Simulation summary

Cs2MgTeS in Ima2 / HSEsol / net magnetic moment μ: 0.00 μB/atom
Ag3TaS4 in P-43m, start: r²SCAN / G0W0@r2SCAN / smallest vertical quasi-particle gap at the G₀W₀ level with an r²SCAN reference: 3.70 eV / offset of the smallest direct gap above the band gap in G0W0 starting from r2SCAN: 0.82 eV
intermetallic VWMo in Fmm2, (113) surface plane / DFT-r2SCAN / surface formation energy: 3.17 J/m^2
Rb3YF6 (rubidium yttrium fluoride) in I4/m / GW (G0W0@r2SCAN) / calculated energy band gap: 10.21 eV
Ba2SrAg3P3 (barium strontium silver phosphide) in P3m1 / HSEsol / calculated minimum direct band gap: 1.10 eV / crystallographic density D_x: 5.91 g/cc / energy above the lowest-energy combination of other phases: 6 meV/atom
BaZn2(PO4)2 in P321, nonmagnetic calculation / DFT-r2SCAN / volume per atom: 15.2 Å^3/atom [experiment: BaZn2(PO4)2 (P21/c): volume = 14.78 Å³/atom (diffraction)]
Sr2RhAg in Fm-3m / DFT-r2SCAN / enthalpy of formation: -0.16 eV per atom
ScPt in Cmcm / DFT-PBE / shear modulus μ: 31 GPa / Young's modulus E: 87 GPa
GdFeO3 in Pnma / DFT-r2SCAN / volume per atom: 11.5 Å^3/atom [experiment: volume = 11.50 Å³/atom (diffraction)]
ZnPtTe2Br2 in P3m1 / DFT-HSE06 / calculated minimum direct band gap: 1.45 eV
E-phase TiNiSi / DFT-HSE06 / calculated energy band gap: 0.00 eV
CsAsF4 in P21 / DFT-PBE / net magnetic moment μ: 0.00 μB/atom
Rb2KAlF6 in I4/m / DFT-PBE / net magnetic moment μ: 0.00 μB/atom
Mn4Pt3CuSb4 in P-43m / DFT-r2SCAN / volume per atom: 19.7 Å^3/atom
SbO2F in P21/c / r2SCAN+rVV10 / B_0: 66 GPa
intermetallic Y5Ga3 in P63/mcm / DFT-PBE / crystallographic density D_x: 5.13 g/cc / energy above the lowest-energy combination of other phases: 31 meV/atom / cohesive energy E_c: 4.11 eV per atom / density of states at the Fermi energy: 1.46 per eV per atom